DFT results

revPBE predicts that tetragonal LuTaO4 (lutetium orthotantalate) (P-4m2) has a cell volume per atom of 11.7 Å^3/atom. Experiment gives LuTaO4 (P2/c) a volume of 11.92 Å³/atom (diffraction).
PET-OMAD-S (machine-learned potential) predicts that tetragonal ordered Ba0.5Sr0.5Si2 (I-4m2) has a cell volume per atom of 23.4 Å^3/atom.
PBE0@PBE gives orthorhombic Sb2Se3 (antimony(III) selenide) (Pnma) (biaxial ε∥ = +2%, (100) plane) a calculated band gap Eg of 1.92 eV. Experimentally, unstrained Sb2Se3 (orthorhombic, Pnma) has a band gap of 1.2 eV (0 K, approximate).
PBEsol gives trigonal Ge1 Si4 Sn1 (P3m1) (remark: doubtful: the gap is so narrow that the bands may be crossed or inverted) a calculated minimum direct energy gap of 0.181 eV.
HSE06@PBE predicts that a sheet of MoO3 (molybdic oxide) (+0.5% equibiaxial in-plane strain) has a calculated band gap Eg of 3.31 eV.
PBEsol predicts that tetragonal lead hafnium tin oxide Pb2HfSnO6 (P4/mmm) has a cell volume per atom of 13.7 Å^3/atom.
MS2 predicts that Ba2BiNbO6 (Pmm2) (remark: doubtful) has an effective mass of electrons of 1.58 m_e.
PBEsol gives TaSiC2 (P3m1) a softest optical mode frequency at q = 0 (negative if unstable) of 58.20 1/cm.
PBE+D3(BJ) gives trigonal ZrSe2 (zirconium(IV) selenide) (P-3m1) a B0 of 35 GPa.
MACE-MPA-0 (machine-learned potential) predicts that cubic double perovskite strontium nickel tungstate (biaxial ε∥ = -2.4%, (111) plane) has a cell volume per atom of 12.4 Å^3/atom. Measurements on unstrained Sr2NiWO6 (I4/m) find a volume of 12.22 Å³/atom (diffraction).
AM05 gives Sr3LaTa3O12 (R3m) a calculated band gap Eg of 3.20 eV.
PBEsol predicts that Sc2InBN4 (P2/m) has a cell volume per atom of 12.6 Å^3/atom.
PBEsol gives Cu3Sb2 (Pn-3m) (remark: without LO-TO splitting) a top zone-centre optical mode of 217 1/cm.
PBEsol predicts that anti-CdCl2-type cesium monoxide (biaxial ε∥ = -2.4%, (0001) plane) has an a-axis length of 4.026 Å, a c of 21.16 Å, a ρ_calc of 4.727 g/cm³, an average nearest-neighbor distance of 2.795 Å, a minimum distance from Cs to its nearest neighbors of 2.795 Å and a longest Cs–X distance (X = first-shell neighbor) of 2.795 Å. Experiment gives unstrained Cs2O (CdCl2 type, R-3m) a density of 4.69 g/cm³ (pycnometric). Experiment gives unstrained Cs2O (R-3m) a = 4.256, c = 18.99 Å (X-ray powder diffraction).
PBEsol gives trigonal cadmium mercury fluoride Cd2HgF6 (P-3m1) an elastic stiffness c33 of 128.6 GPa, an elastic stiffness c44 of 36.62 GPa, a Voigt-Reuss-Hill Poisson ratio ν_VRH of 0.388, a vL (polycrystal) of 4.351 km/s, a transverse elastic wave velocity in the polycrystal of 1.861 km/s and an elastic Debye temperature θD of 263.2 K.
PBE+D3(BJ) predicts that orthorhombic BiSeI (bismuth selenide iodide) (Pnma) (uniaxial strain ∥ [010]: +0.8%) has a cell volume per atom of 32.0 Å^3/atom. As measured, unstrained BiSeI (Pnma) has a volume of 32.34 Å³/atom (293 K, diffraction).
MACE-MPA-0 (machine-learned potential) predicts that hexagonal calcium mercury tin selenide CaHgSnSe3 (P-6) has a cell volume per atom of 34.6 Å^3/atom.
PBEsol gives InGa2Al3N6 (P3m1) (+1.12% shear strain between [1-100] and [0001]) an effective mass of electrons of 0.25 m_e.
HSE06@PBE gives Na5LiF6 (P-3m1) a calculated minimum direct energy gap of 8.363 eV.
PBE predicts that orthorhombic lanthanum titanium tantalum oxide LaTiTaO6 (Pna21) (biaxial ε∥ = -1.5%, (001) plane) has a longest O–X distance (X = first-shell neighbor) of 2.139 Å and an out-of-plane strain normal to (001) of 1.138 %.
rigid-ion Morse (force field) gives rhombohedral chromium iron oxide CrFeO3 (R-3) (uniaxial strain ∥ [0001]: +1.2%) a cell volume per atom of 9.7 Å^3/atom.
SevenNet-l3i5 (machine-learned potential) gives monoclinic iron arsenide FeAs4 (C2/c) (+4.5% biaxial strain parallel to (100), zero out-of-plane strain) an energy relative to the unstrained structure of 48.51 meV/atom and an average in-plane normal stress (+ tensile, − compressive) of 8.164 GPa.
PBEsol predicts that a sheet of In2TeSe (+2% uniaxial strain in its plane, at right angles to a shortest lattice vector) has an energy relative to the unstrained structure of 2.059 meV/atom and a uniaxial stress (tension positive) of 0.886 N/m.
PBE+U predicts that tetragonal barium chromium oxide BaCrO2 (P4/mmm) (biaxial ε∥ = -2%, (001) plane) has a net magnetic moment μ of 0.00 μB per atom.
PBEsol gives V2O5 (Pmmn) (on the lattice of Ta2O5) a calculated band gap Eg of 0.88 eV. As measured, unstrained V2O5 (orthorhombic, Pmmn) has an optical gap of 2.2 eV (single crystal, optical absorption edge).
rVV10 predicts that trigonal Au1 Ga1 Sb2 Te5 (P-3m1) has a cell volume per atom of 30.3 Å^3/atom.
r2SCAN gives monoclinic nickel cadmium selenide Ni3Cd3Se4 (Pm) (remark: doubtful: it includes the strain energy of another functional's geometry) a formation energy of -0.25 eV per atom.
MACE-MPA-0 (machine-learned potential) predicts that orthorhombic scandium strontium tantalum oxide ScSr2TaO6 (Pmm2) has a softest optical mode frequency at q = 0 (negative if unstable) of -56.38 1/cm.
HSE06 predicts that cubic indium cobalt fluoride InCoF4 (P-43m) has a net magnetic moment μ of 0.34 μB per atom.
PBEsol predicts that monoclinic hafnium tantalum niobium carbide HfTa2Nb3C6 (Cm) (biaxial ε∥ = +3%, (100) plane) has an a-axis length of 16.18 Å, a cell length b of 3.254 Å, a c of 5.640 Å, a ρ_calc of 10.63 g/cm³, an average nearest-neighbor distance of 2.248 Å and a minimum distance from Ta to its nearest neighbors of 2.233 Å.
PET-OMAD-S (machine-learned potential) predicts that trigonal ordered Ti1.5Zr0.5NbN3 (P3m1) (under 4 GPa pressure) has a cell volume per atom of 10.0 Å^3/atom.
MACE-MPA-0 (machine-learned potential) predicts that delafossite LaCuO2 (R-3m) has a cell volume per atom of 18.4 Å^3/atom. As measured, LaCuO2 (R-3m) has a volume of 18.10 Å³/atom (diffraction).